Computed values

formula & symmetry & system & functional & computed E_g [eV] & measured \\
\hline
ordered Mg0.5Cd0.5Se & R3m, rhombohedral & - & PBE0@PBE & 2.74 & - \\
Al2BiLaO6 & I-42m, tetragonal & -1% [001] uniaxial strain & r2SCAN & 3.07 & - \\
CaCo6Ge3Si3 & P-6m2 & at 3 GPa & RPBE & 0.00 & - \\
ordered SnGe1.5Si0.5N4 & Pm, monoclinic & +2% biaxial (001) strain at constant perpendicular cell length & PBE0@PBE & 2.87 & - \\
Ti2PbCaO6 & P4/mmm, tetragonal & - & PBEsol+U & 1.86 & - \\
Cr4OTe3Cl4 & Pmm2 & - & HSEsol & 0.00 & - \\
ordered W0.75Mo0.25Te2 & P-6m2, hexagonal & +3% biaxial (0001) strain at constant perpendicular cell length & HSE06@PBE & 0.99 & - \\
WN & P63/mmc & -4.5% biaxial strain in the (0001) plane, other dimensions held & PBE & 0.00 & - \\
magnesium sulphide (MgS) & P63mc, hexagonal & - & HSE06@PBE & 4.50 & - \\
Al2GaSb3 & P3m1, trigonal & - & HSE06@PBE & 1.17 & - \\
rutile (titania) & - & - & PBEsol & 1.86 & band gap = 3.05 eV (rutile, approximate) \\
Hf5N5O2 & C2/m, monoclinic & uniaxial strain ∥ [010]: -1.5%, transverse dimensions constant & r2SCAN & 0.00 & - \\
cubic MoZnSr2O6 & - & +1% [001] uniaxial strain & HSE03 & 3.17 & unstrained MoZnSr2O6 (I4/m): band gap = 2.7 eV (powder, diffuse reflectance) \\
Cs6OCl4 & R-3c, rhombohedral & +2% biaxial (0001) strain at constant perpendicular cell length & HSE06@PBE & 3.26 & - \\
Pd3TeSe5 & P3m1, trigonal & - & optB86b-vdW & 0.00 & - \\
MgZn3S3Se & Pm & - & GLLB-SC & 3.35 & - \\